Simulation summary

Crystal & Symmetry & Theory & Remark & Result & measured \\
\hline
tetragonal Al$_{2}$ZnPt$_{9}$ & P4/mmm & r²SCAN & - & states at the Fermi level per eV per atom of its element (Pt 5d) 0.83; states at the Fermi level per eV per atom of its element (Zn 3d) 0.014; states at the Fermi level per eV per atom of its element (Al 3p) 0.12 & - \\
orthorhombic Ca$_{5}$Si$_{2}$Te$_{2}$ & Cmce & r²SCAN+rVV10 & - & electrons per atom (filled shells, Si 3p) 4.1; band centre from the valence band top (filled shells, Si 3p) -1.22 eV; electrons per atom (filled shells, Te 5s) 1.8; band centre from the valence band top (filled shells, Te 5s) -11.28 eV; electrons per atom (filled shells, Te 5p) 5.3; band centre from the valence band top (filled shells, Te 5p) -2.90 eV & - \\
hexagonal Zr$_{5}$SiSb$_{3}$ & P6$_{3}$/mcm & r²SCAN & metallic, and in good metals electrons carry most of the heat & electronic thermal conductivity by Wiedemann Franz at 300 K 13 W/(m K); bulk over shear modulus 1.64; longitudinal sound speed 5.44 km/s; transverse sound speed 3.16 km/s; mean sound speed 3.50 km/s; Debye temperature 378 K; minimum lattice thermal conductivity 0.86 W/(m K) & - \\
orthorhombic PbCsCl$_{3}$ & Pnma & r²SCAN+rVV10 & - & shear modulus 7.6 GPa; Young's modulus 20.7 GPa; Poisson ratio 0.35; density 4.29 g/cm³; hydrostatic bulk modulus 22.8 GPa; universal anisotropy index 2.2 & density 4.24 g/cm³ (orthorhombic, 298 K), bulk modulus 19 GPa (orthorhombic perovskite, 300 K, high-pressure synchrotron powder XRD); PbCsCl3 (cubic perovskite, Pm-3m): shear modulus 5.67 GPa (single crystal, 323 K, isotropic Hill average from single-crystal elastic constants, ultrasonic pulse), Poisson's ratio 0.373 (single crystal, 323 K, isotropic Hill average from single-crystal elastic constants, ultrasonic pulse) \\
trigonal Mn$_{2}$AgRb$_{3}$Br$_{9}$ & P$\bar{3}$m1 & r²SCAN+U+rVV10 & - & formation energy -1.39 eV per atom & - \\
orthorhombic SnCa$_{2}$N$_{2}$ & Cmce & HSE & - & theoretical band gap with spin-orbit coupling 0.00 eV & - \\
tetragonal Al$_{3}$Hf$_{2}$ & P4/m & r²SCAN & - & states at the Fermi level per eV per atom of its element (Hf 5d) 0.79; states at the Fermi level per eV per atom of its element (Al 3p) 0.19 & - \\
Sr2AuO3 & Immm & r²SCAN & - & field gradient Vzz (Sr) -5.77 ×10²¹ V/m²; field gradient's asymmetry (Sr) 0.03; quadrupole coupling size (Sr) 42.5 MHz; highest NQR line (Sr) 7.09 MHz & - \\
trigonal CrPbCsCl$_{6}$ & P312 & r²SCAN+U+rVV10 shifted to the HSE06 gap & - & onset of direct absorption at 1 per μm 3.53 eV; theoretical onset above band gap 0.07 eV; onset of direct absorption at 10 per μm 4.75 eV; direct absorption at 589 nm 0.00 per μm; efficiency of an ideal solar cell 0.5 μm thick by direct absorption 0.4 % & - \\
tetragonal SnAu$_{9}$Ag$_{2}$ & P4/mmm & r²SCAN & - & mean Bader basin volume (Ag) 15.3 Å³; mean Bader basin volume (Au) 18.6 Å³; mean Bader basin volume (Sn) 17.1 Å³ & - \\
ScAg2 & I4/mmm & r²SCAN & - & reflectance (450 nm) 40 %; reflectance (550 nm) 60 %; reflectance (633 nm) 49 %; reflectance (650 nm) 49 % & - \\
tetragonal ZnLa$_{2}$ & I4/mmm & r²SCAN & - & quadrupole coupling size (Zn) 3.79 MHz; highest NQR line (Zn) 1.14 MHz & - \\
Ru5GaAl4 & P4/mmm & r²SCAN & - & mean Bader charge (Ru) -1.76 e; mean Bader charge (Ga) 0.52 e; mean Bader charge (Al) 2.07 e & - \\
monoclinic V$_{2}$MgO$_{4}$ & C2/c & r²SCAN+U & - & field gradient Vzz (Mg) 0.37 ×10²¹ V/m²; field gradient's asymmetry (Mg) 0.92; quadrupole coupling size (Mg) 1.78 MHz; highest NQR line (Mg) 0.477 MHz & - \\
ScNi4Sb & F-43m & r²SCAN & - & reflectance (450 nm) 64 %; reflectance (550 nm) 63 %; reflectance (633 nm) 60 %; reflectance (650 nm) 59 % & - \\
monoclinic Sm$_{2}$LaNa$_{3}$Se$_{6}$ & C2/m & r²SCAN+rVV10 & - & volume 26.8 Å³ per atom & - \\
orthorhombic SnMgBaAs$_{2}$ & Cmc2$_{1}$ & r²SCAN+rVV10 & - & mean Bader basin volume (Ba) 29.1 Å³; mean Bader basin volume (Mg) 7.0 Å³; mean Bader basin volume (Sn) 34.6 Å³; mean Bader basin volume (As) 39.5 Å³ & - \\
orthorhombic SnCuLa$_{2}$Se$_{5}$ & Cmc2$_{1}$ & r²SCAN+rVV10 & - & mean Bader charge (La) 1.81 e; mean Bader charge (Cu) 0.37 e; mean Bader charge (Sn) 1.08 e; mean Bader charge (Se) -1.01 e & - \\
orthorhombic Cu$_{4}$Tb$_{3}$Ge$_{4}$ & Immm & r²SCAN & - & mean Bader basin volume (Tb) 16.7 Å³; mean Bader basin volume (Cu) 14.5 Å³; mean Bader basin volume (Ge) 21.2 Å³ & - \\
tetragonal Al$_{2}$Co$_{9}$Ta & P4/mmm & r²SCAN & - & width of hyperbolic range 0.00 eV; mean interband ε2 from 800 to 2500 nm 35 & - \\
tetragonal MnNbTi & I4mm & r²SCAN & - & magnetic moment 0.00 μB per atom & - \\
orthorhombic AuCu$_{5}$La$_{6}$ & Immm & r²SCAN & - & plasma frequency 4.55 eV; rms Fermi velocity 5.46 ×10⁵ m/s; resistivity times mean free path 13.6 ×10⁻¹⁶ Ω m²; lowest plasma frequency 4.41 eV; highest plasma frequency 4.77 eV; resistivity times mean free path along best axis 12.4 ×10⁻¹⁶ Ω m² & - \\
Cm2CF2 & P-3m1 & r²SCAN & - & nearest neighbours (Cm–F) 2.47 Å; nearest neighbours (Cm–C) 2.59 Å & - \\
Ti3TaPd2 & P4/mmm & r²SCAN & - & shear modulus 40.2 GPa; Young's modulus 111 GPa; Poisson ratio 0.38; density 9.12 g/cm³; hydrostatic bulk modulus 160 GPa; universal anisotropy index 3.7 & - \\